Simulation summary

Q: What does TM give for tetragonal SnAgAu2 (P4/mmm, no. 123)?
A: The formation energy is -0.11 eV per atom.

Q: What does rVV10 give for monoclinic C25H23NSe (C2, no. 5) (remark: doubtful)?
A: The electron effective mass m* is 2.71 m_e.

Q: What does DFT (r2SCAN) give for monoclinic MgSr3Ba4Ge4 (Pm, no. 6) (biaxially strained by +2.25% in the (001) plane)?
A: The strain energy is 4.374 meV/atom and the average in-plane stress (tensile positive) is 0.919 GPa.

Task: estimate the HSE06+D3(BJ) result for trigonal ordered Zr0.5Ti0.5SeTe (P-3m1, no. 164).
Answer: density of states within about 0.2 eV of the Fermi energy 0.183 states/eV per atom

Q: What does MACE-MPA-0 (machine-learned potential) give for tetragonal CuRu4 (I4/m, no. 87) ([100]–[001] shear strain: +3.6%)?
A: The strain energy is 9.252 meV/atom and the shear stress is 6.054 GPa.

Q: What does r2SCAN+D3(BJ) give for Rn (P63/mmc)?
A: The VRH shear modulus G is 1.95 GPa, the polycrystalline Young's modulus (Hill) is 4.87 GPa, the structural energy difference ΔE relative to the fcc phase is -0.01 meV/atom and the Hill-averaged Poisson ratio is 0.251.

Q: What does DFT (PBEsol) give for tetragonal Zn4Cu3Ag (P4/mmm, no. 123) (-1.5% [001] uniaxial strain) (remark: doubtful: the k-mesh, or the interpolation on it, may be too coarse)?
A: The strain energy is 0.512 meV/atom and the uniaxial tensile stress (negative in compression) is -0.966 GPa.

Q: What does SOGGA give for Pb2SnZnTe4 (P4/mmm)?
A: The V/N is 29.9 Å3/atom.

Q: What does r2SCAN+D3(BJ) give for C6H8N2O2 (P21/c) (at 4 GPa)?
A: The longest N bond length in the first coordination shell is 1.364 angstrom and the ΔV/V0 is -14.51 %.

Q: What does HSE06+D3(BJ) give for InGa3S4 (R3m)?
A: The electron effective mass m* is 0.21 m_e.

Task: estimate the DFT (PBEsol) result for Sc3AlIn2F14 (Imm2).
Answer: strong-absorption onset (α = 10 μm⁻¹) 4.294 eV, reflectivity R(λ = 589 nm) 8.305 %, refractive index at 589 nm 1.810, optical constant k at λ = 589 nm 0.000, refractive index at 193 nm 1.510 and optical constant k at λ = 193 nm 0.304

Task: estimate the DFT (r2SCAN) result for cubic perovskite MnKCl3 (at 4 gigapascals) (remark: doubtful).
Answer: electron effective mass m* 4.88 m_e

Measurements on AuGa2 (Fm-3m) find a volume of 18.57 Å³/atom (diffraction).
Q: What does MACE-MPA-0 (machine-learned potential) give for AuGa2 (Cmce)?
A: The V/N is 19.7 Å3/atom.

Task: estimate the PET-OMat-S (machine-learned potential) result for tetragonal Mo2Co4AlTa (P-4m2, no. 115).
Answer: lowest zone-centre optic mode frequency (negative when imaginary) 18.21 1/cm

Q: What does AM05 give for hexagonal Ni7Ta (P-6m2, no. 187)?
A: The density of states within about 0.2 eV of the Fermi energy is 1.409 states/eV per atom.

Q: What does hybrid DFT (HSE06) give for tetragonal PbCsBr3 (I4/mcm, no. 140)?
A: The calculated Eg^dir is 2.536 eV and the relative energy E_rel (reference: Pnma structure) is 0.60 meV/atom.

Task: estimate the PET-MAD-S 1.6+D3(BJ) (machine-learned potential) result for MgZnSe2 (P-6m2).
Answer: formation energy -1.02 eV per atom

Task: estimate the DFT (r2SCAN) result for trigonal Zn5CdSe2Te4 (P3m1, no. 156) (using the MgZn5Se2Te4 cell parameters).
Answer: hole effective mass (harmonic mean over directions) 0.345 m_e

Q: What does DFT (PBEsol) give for monoclinic ordered PbHgS0.5Se1.5 (Cm, no. 8) (remark: doubtful)?
A: The cell length a is 14.10 angstrom.

Task: estimate the hybrid DFT (HSE06) result for 211 MAX phase AlZr2C.
Answer: compression modulus 135 GPa

Task: estimate the SevenNet-l3i5 (machine-learned potential) result for tetragonal CrKCs2BrCl5 (I4mm, no. 107).
Answer: VRH shear modulus G 7.41 GPa, polycrystalline Young's modulus (Hill) 19.26 GPa, elastic stiffness coefficient c11 27.08 GPa, elastic stiffness coefficient c12 16.05 GPa, elastic stiffness coefficient c13 6.30 GPa and elastic stiffness coefficient c33 33.15 GPa

Q: What does hybrid DFT (HSE06) give for monoclinic Al5BNP3As2 (Pm, no. 6) (biaxially strained by +1% in the (100) plane)?
A: The V/N is 17.8 Å3/atom.

Task: estimate the LDA (VWN) result for hexagonal Rh5Ca (P6/mmm, no. 191).
Answer: density of states within about 0.2 eV of the Fermi energy 1.484 states/eV per atom

Q: What does hybrid DFT (HSE06) give for NbMoTe4 (R3m) (at 1.5 GPa)?
A: The calculated electronic band gap is 0.00 eV.

Q: What does rev-vdW-DF2 give for rhombohedral BiSr2I (R-3m, no. 166)?
A: The elastic stiffness coefficient c13 is 14.71 GPa, the elastic stiffness coefficient c33 is 29.43 GPa, the elastic stiffness coefficient c44 is 15.01 GPa, the Hill-averaged Poisson ratio is 0.249, the aggregate compressional wave velocity VP is 2.798 km/s and the transverse sound velocity vt of the polycrystalline aggregate is 1.617 km/s.

Task: estimate the hybrid DFT (HSE06) result for tetragonal InZn2P2 (I4/mmm, no. 139).
Answer: V/N 19.9 Å3/atom

Task: estimate the r2SCAN+SOC result for monoclinic GaAl2WHf2 (C2/m, no. 12).
Answer: density of states within about 0.2 eV of the Fermi energy 0.548 states/eV per atom

Task: estimate the hybrid DFT (HSE06) result for tetragonal SnNaK2OF5 (I4mm, no. 107).
Answer: density 3.433 g/cc, ⟨dNN⟩ 2.201 angstrom, cell length a 6.021 angstrom, length of lattice vector c 8.832 angstrom and average distance from the Sn site to its first coordination shell 1.887 angstrom

Q: What does TPSS give for hexagonal TaB2 (-1.5% [0001] uniaxial strain)?
A: The density of states within about 0.2 eV of the Fermi energy is 0.324 states/eV per atom and the mean Fermi velocity ⟨vF⟩ is 8.907 10⁵ m/s.

Task: estimate the rVV10 result for tetragonal CS2 (P42/mnm, no. 136) (remark: doubtful: two programs disagree under rVV10).
Answer: Hill-averaged Poisson ratio 0.386

Task: estimate the PET-OMAD-S (machine-learned potential) result for trigonal In4NPBi2 (P3m1, no. 156).
Answer: V/N 25.6 Å3/atom

Q: What does MACE-MPA-0+D3(BJ) (machine-learned potential) give for rhombohedral PbZrMg2O6 (R3, no. 146) (biaxially strained by +3% in the (0001) plane)?
A: The strain energy is 18.95 meV/atom and the average in-plane stress (tensile positive) is 8.222 GPa.